DFT results

[HSE06+D3] FrBHBr₃ in Pnma: ΔEf = -0.98 eV atom⁻¹
[r2SCAN+U] BiFeO3 in R3m: calculated density = 7.99 g/cm³; vs expt.: BiFeO3 (R3c): density 8.31 g/cm³ (polycrystal, pycnometer)
[hybrid DFT (HSE06)] LiBeBO3 in P-6: calculated lowest direct bandgap = 6.51 eV
[DFT (PBEsol)] Ti₂O₃ in C2/m: ΔEf = -2.98 eV atom⁻¹; vs expt.: Ti2O3 (R-3c): formation enthalpy -1521 kJ/mol (298 K, Kubaschewski thermochemical tables)
[hybrid DFT (HSE06)] Cs₂InBSe₆ in P1: calculated lowest direct bandgap = 2.67 eV
[DFT (PBE)] SmSI in R3̄m: calculated density = 4.73 g/cm³, energy relative to competing phases = -25 meV atom⁻¹; vs expt.: density 5.25 g/cm³ (rhombohedral, direct density measurement)
[r2SCAN+rVV10] MnBr₂ in P3̄m1: calculated density = 4.49 g/cm³, cohesive energy = 3.36 eV atom⁻¹; vs expt.: density 4.38 g/cm³ (hexagonal), cohesive energy 3.09 eV per atom (heats of formation)
[DFT (r2SCAN)] YbIr₂ in Fd3̄m: calculated density = 17.57 g/cm³, energy relative to competing phases = -186 meV atom⁻¹, cohesive energy = 6.16 eV atom⁻¹, N(EF) = 1.95 per eV per atom
[DFT (r2SCAN)] BaHfF6 in R-3: ΔEf = -4.16 eV atom⁻¹
[r2SCAN+rVV10] Bi2Ni5O12 in C2/m: calculated density = 6.91 g/cm³, cohesive energy = 4.46 eV atom⁻¹
[r2SCAN+rVV10] ordered TaTe₀.₅Se₁.₅ in P3m1 (remark: the magnetic order is undecided): net magnetic moment μ = 0.26 μB/atom
[r2SCAN+U] Cd₂MnUO₆ in R3: calculated density = 7.51 g/cm³, energy relative to competing phases = 15 meV atom⁻¹
[PBEsol+DMFT at 600 K, paramagnetic] quadruple perovskite CaPd₃V₄O₁₂: DMFT quasiparticle mass enhancement m*/mb = 1.8, DMFT Sommerfeld coefficient per mole of formula units = 57.0 mJ/(mol K²), maximum DMFT instantaneous local moment √⟨m_z²⟩ = 1.54 μ_B, largest long-lived local moment along one axis in paramagnetic DMFT = 0.5 μ_B, calculated paramagnetic-phase band gap from dynamical mean-field theory = 0.0 eV
[DFT (r2SCAN)] ordered Zr₁.₅Ti₀.₅S₃ in C2/m: volume = 19.8 Å3/atom
[r2SCAN+D4] GaAlTe2 in Pna21: volume = 31.0 Å3/atom
[DFT (PBE)] TaRu₃ in P6₃/mmc: bulk elastic modulus = 276 GPa